Calculated properties

PET-OMat-S (machine-learned potential) predicts that CoMnS3 in P21/m has an average volume per atom of 15.5 Å³/atom.
GGA-PBEsol predicts that La3Au3AsP2H3 in R3 has a formation enthalpy of -0.86 eV/atom.
r²SCAN gives Fe6In2Sn3Pb in Imm2 (remark: not the ground state) a VRH Poisson's ratio of 0.236, an aggregate compressional wave velocity VP of 4.228 km/s, a polycrystalline transverse sound velocity of 2.485 km/s and a Debye temperature from elastic constants of 309.5 K.
HSE gives In2Ga3AsSb4(11-20) in R3m (t_film = 4.4 Å) a calculated minimum vertical band gap of 1.955 eV.
MACE-MPA-0 (machine-learned potential) predicts that YTaN2O in Ima2 has a formation enthalpy of -1.98 eV/atom.
AM05 predicts that a Ca-on-Pd substitution in PdTe2 in P-3m1 (1/9 substitution) (remark: doubtful: it includes the strain energy of another functional's geometry) has an energy of substitution of 0.44 eV.
HSE predicts that a neutral Ge-on-C antisite (site 7 of 7) in Sn2Si6C7Ge in R3m (vs. pure elements, 48 atoms/cell) (remark: doubtful: it includes the strain energy of another functional's geometry) has an energy of formation of 1.45 eV.
r²SCAN+SOC gives Y2SnN(10-10) in P63/mmc (t_film = 15.1 Å) an E_vac − EF of 3.35 eV.
HSE predicts that NbNiGe(1 0 0) in Pnma (t_film = 6.2 Å) has an average DOS within approximately ±0.2 eV of the Fermi level of 0.823 states/eV per atom.
MS-PBEl predicts that a neutral Sn-on-Rh antisite in BaRhIrSn2 in P4/nmm (calculated in a cell of 30 atoms) has an average DOS within approximately ±0.4 eV of the Fermi level of 0.628 states/eV per atom.
LDA predicts that SrS3 in Aea2 has a calculated minimum vertical band gap of 0.942 eV.
MACE-MPA-0 (machine-learned potential) gives HfZrGa2 in I41md a lowest optical-branch frequency at the BZ center (negative for an imaginary mode) of 53.39 cm-1.
HSE gives TiWN2(11-20) in P3m1 (t_film = 4.6 Å) (remark: doubtful) a calculated energy gap of 0.25 eV.
PET-OMAD-S (machine-learned potential) predicts that LaZr7Si4 in Imma (far pair) has an energy of the pair relative to the two isolated defects of -0.062 eV.
r²SCAN gives a neutral As-on-S antisite (site 4 of 4) in CuPbAsS3 in Pmn21 (vs. pure elements, 24 atoms/cell) an energy of formation of 1.57 eV.
DD-RSH-CAM predicts that ilmenite-type ZnGeO3 in R-3 has a calculated width of the largest electronic gap close to EF of 6.105 eV and a calculated HOMO-LUMO energy gap ΔEHL of 6.105 eV.
GGA-PBEsol predicts that Ag3ZnIn8(1 1 1) in Pm-3m (t_film = 7.5 Å) has an E_vac − EF of 4.03 eV.
GGA-PBEsol predicts that CrTiCN in P4mm has a cell length a of 2.945 Å, a unit-cell edge length c of 8.288 Å, a calculated density of 5.817 g/cm^3, an average nearest-neighbor distance of 2.028 Å and a minimum distance between any two atoms of 1.935 Å.
DD-r²SCANH predicts that Mo substituting for Ga in Ga2Te5 in I4/m (1 in 8) (remark: doubtful: the moment doesn't fit the electron count, so bands are partly filled on this k-mesh) has a calculated width of the largest electronic gap close to EF of 0.426 eV, a calculated HOMO-LUMO energy gap ΔEHL of 0.000 eV, a total spin moment ms of the cell of 1.25 μB and a largest on-site spin moment of 1.107 μB. As measured, Ga2Te5 (I4/m) has a smallest direct gap of 1.36 eV (film, optical absorption corrected for scattering).
r²SCAN predicts that ZrHg in P4/mmm has a cell length a of 3.155 Å and a unit-cell edge length c of 4.257 Å. Measurements on it find a = 3.15, c = 4.17 Å (tetragonal, AuCu type).
GGA-PBEsol gives a Se-on-S substitution (site 3 of 3) in La3TiAlS7 in P63 (1/14 substitution) an average DOS within approximately ±0.4 eV of the Fermi level of 0.303 states/eV per atom, a spin polarization near the Fermi level of 47.91 %, a total spin moment ms of the cell of 3.168 μB and a largest on-site spin moment of 0.889 μB.
r²SCAN+SOC predicts that the (101) surface of Ir3Ga2Al in P4/mmm (8.6 Å film) has an E_vac − EF of 4.26 eV.
GGA-PBEsol gives a thin (100)-oriented layer of Sc3SiN (~9 Å thick, indexed on the ordered crystal's axes) an E_vac − EF of 2.44 eV.
LDA gives MgCd2Zn3S6 in P31m (remark: doubtful: it includes the strain energy of another functional's geometry) a formation energy referenced to the P3m1 phases of MgZnS2 and CdZnS2 of -1.856 meV per atom.
SCAN+rVV10 predicts that V2Mo3Cr4 in P-3m1 has a calculated energy gap of 0.00 eV.
MACE-MPA-0 (machine-learned potential) predicts that pyrochlore Lu2Zr2O7 in Fd-3m has a bulk modulus K of 166 GPa.
SevenNet-0 (machine-learned potential) gives CsPSSe2(1 1 0) in Immm (t_film = 5.7 Å) a surface energy σ of 0.03 J/m2.
EV93 predicts that CaYZn4(1 0 0) in Immm (t_film = 4.4 Å) has an average DOS within approximately ±0.2 eV of the Fermi level of 0.958 states/eV per atom.
GGA-PBEsol gives TiTa8(1 1 0) in I4/mmm (t_film = 13.9 Å) a calculated energy gap of 0.00 eV.
HSE predicts that a neutral missing Te atom in Y10In3Te3 in P-62m (calculated in a cell of 32 atoms) has an average DOS within approximately ±0.4 eV of the Fermi level of 0.606 states/eV per atom.
r²SCAN predicts that a neutral Au-on-Ni antisite in Mg4NiAu2 in R-3m (calculated in a cell of 28 atoms) has a mean radial shift ⟨Δr⟩ of the defect's first neighbours (negative if inward) of 0.039 Å and a largest host-atom relaxation distance of 0.043 Å.
SG4 gives a neutral Bi vacancy in Bi in P63/mmc (calculated in a cell of 32 atoms) a calculated HOMO-LUMO energy gap ΔEHL of 0.000 eV.